Simulation summary

formula	symmetry	case	theory	remark	result	experiment
wurtzite CdSe	P63mc	at 4 GPa	LDA	-	lattice constant a 4.167 Å; lattice constant c 6.824 Å; density 6.193 g/cm³; mean distance to the nearest neighbour 2.554 Å; shortest distance from Se to its first shell of neighbours 2.554 Å; longest distance from Se to its first shell of neighbours 2.557 Å	CdSe (hexagonal, P63mc) at ambient pressure: a = 4.3, c = 7.02 Å (single crystal); CdSe (wurtzite, P63mc) at ambient pressure: density 5.6738 g/cm³ (298 K, X-ray density)
Pb$_{2}$SbTaS$_{6}$	C2/m	-	SevenNet-l3i5 (machine-learned potential)	-	volume 25.0 Å³/atom	-
tungsten (W)	Fm-3m	-	PBEsol	-	volume 15.8 Å³/atom	W (Im-3m): volume 15.85 Å³/atom (diffraction)
Ga2PN	Ima2	C2 order	PBEsol	-	formation energy -0.25 eV/atom	-
In2AlP3	P-3m1	P-3m1 order with 17% unlike pairs	LAK	-	density of states within about 0.4 eV of the Fermi level 0.327 states/eV per atom	-
WC-type niobium nitride	P-6m2	-	PBEsol+SOC	-	volume 10.8 Å³/atom	volume 10.44 Å³/atom (diffraction)
BaAlSi	P-6m2	-1.5% biaxial strain in the (0001) plane	AM05	-	volume 26.4 Å³/atom	-
GeBiSbTe4	-	2D sheet	HSE06	doubtful	electron affinity 4.65 eV	-
lead metasilicate (PbSiO$_{3}$)	Pm-3m	+0.8% biaxial strain in the (111) plane	HSE06@PBE	-	calculated smallest direct gap 4.296 eV	-
ordered W$_{0.5}$Mo$_{0.5}$Se$_{2}$	P-6m2	-	PET-OMAD-S+D3(BJ) (machine-learned potential)	-	volume 18.8 Å³/atom	-
ordered AlP$_{0.5}$As$_{0.5}$	Cm	-	PET-OMat-S (machine-learned potential)	without LO-TO splitting	highest zone-center phonon frequency 415 cm-1	-
Pb$_{4}$SnSe$_{5}$	I4/mmm	+2.4% biaxial strain in the (001) plane, other dimensions held	HSE06	-	calculated smallest direct gap 0.475 eV	-
TaW	Cmmm	+2.4% biaxial strain in the (001) plane	PBE	-	lowest optical phonon at the zone centre (negative if imaginary) 141.2 cm⁻¹	-
yttrium tantalate (YTaO$_{4}$)	P-4m2	-	HSE06	-	calculated band gap 3.99 eV	YTaO4 (phase not stated): optical gap 5.2 eV (luminescence excitation spectrum)
IrMn	P4/mmm	+1.2% biaxial strain in the (001) plane	SevenNet-l3i5 (machine-learned potential)	-	energy relative to the unstrained cell 4.057 meV/atom; mean in-plane stress, positive in tension 3.731 GPa	-
BaPbZr$_{2}$O$_{6}$	Pmm2	-	MACE-MPA-0 (machine-learned potential)	without LO-TO splitting	highest zone-center phonon frequency 690 cm-1	-
In$_{2}$GaAs$_{2}$Sb	P3m1	-	PBEsol	-	lattice constant a 4.304 Å; lattice constant c 10.60 Å; density 5.575 g/cm³; mean distance to the nearest neighbour 2.585 Å; shortest distance from As to its first shell of neighbours 2.469 Å; longest distance from As to its first shell of neighbours 2.634 Å	-
TaV$_{3}$O$_{8}$	Amm2	+1% uniaxial strain along [010]	PBEsol	-	volume 12.0 Å³/atom	-
NaScMnO$_{4}$	Imma	-	PBE+U	-	lattice constant a 6.038 Å; lattice constant b 6.401 Å; lattice constant c 8.840 Å	-
hexagonal diamond (carbon)	-	+0.8% biaxial strain in the (0001) plane	PBE0@PBE	-	calculated band gap 5.11 eV	unstrained C (phase not stated): band gap 5.5 eV (indirect)
LiCu$_{5}$	P6/mmm	-	PBEsol	-	formation energy 0.07 eV/atom	-
Ba$_{3}$AlAs$_{3}$	Cmce	+0.75% shear strain between [010] and [001]	MACE-MPA-0 (machine-learned potential)	-	energy relative to the unstrained cell 0.092 meV/atom; shear stress 0.119 GPa	-
In$_{6}$AlAs$_{5}$Sb$_{2}$	Cm	-	PET-OMat-S (machine-learned potential)	without LO-TO splitting	highest zone-center phonon frequency 320 cm-1	-
GaB5N6	P-62m	-2.4% biaxial strain in the (11-20) plane	rev-vdW-DF2	-	volume 9.3 Å³/atom	-
iron phosphate-II	-	-	PBEsol	-	density of states within about 0.4 eV of the Fermi level 0.276 states/eV per atom; spin polarisation near the Fermi level -19.26 %; largest spin moment on one atom 3.897 μB; energy relative to the P3121 structure 21.74 meV/atom	FePO4 (Pnma): ordered moment 4.15 μB (for Fe, at 2 K, by neutron diffraction, on a powder)
Cd$_{5}$ZnS$_{3}$Se$_{3}$	P3m1	-1% biaxial strain in the (0001) plane	LDA	-	calculated smallest direct gap 0.492 eV	-
ordered Hf$_{0.75}$Ti$_{0.25}$O$_{2}$	I-42m	-	HSE06	-	calculated smallest direct gap 5.207 eV	-
Au$_{9}$In$_{2}$Sn	P-3m1	-	PET-OMat-S (machine-learned potential)	-	volume 19.2 Å³/atom	-
AgV$_{2}$F$_{7}$	C2/c	-	r2SCAN	-	largest spin moment on one atom 1.880 μB	-
CdSnSi2O6	C2/c	-1.2% biaxial strain in the (001) plane	PBEsol	doubtful	mean electron effective mass 2.18 m_e	-
α-cristobalite SiO2	P41212	-	SevenNet-0 (machine-learned potential)	without LO-TO splitting	highest zone-center phonon frequency 1168 cm-1	highest zone-centre phonon 1196 cm⁻¹ (powder, infrared spectroscopy)
Pb$_{3}$HfTi$_{2}$O$_{9}$	Pmm2	-	HSEsol	-	calculated smallest direct gap 3.562 eV	-